Simulation summary

NdSmO3 in Cmc21, compare: mixture | RPBE against the same mixture | E_RPBE(compound) − E_RPBE(competing-phase mixture) 63 meV per atom
CdPb2O2Br2 in C2/m | r2SCAN+rVV10 | density ρ 7.46 g/cm^3 | signed distance to the hull of all other phases (positive above) -30 meV per atom | cohesive energy of the solid 3.58 eV/atom
HfPtBiKO6 in R3 | r2SCAN+rVV10 | formation energy from the elements -1.97 eV/atom
MnSO4 in I41/amd | PBE0 | Eg (PBE0) 7.50 eV
BaPdF4 in I4/mcm | DFT-HSE06 | calculated VBM–CBM gap 3.80 eV
gamma-sodium ferrite | DFT-r2SCAN | mean atomic volume 13.8 Å^3/atom; vs experiment: NaFeO2 (Pna21): volume = 13.60 Å³/atom (diffraction)
VReRuP in I-4 | DFT-r2SCAN | mean atomic volume 13.1 Å^3/atom
IrTeI in P3m1 | r2SCAN+rVV10 | calculated smallest valence-to-conduction band separation at the same k-point 1.18 eV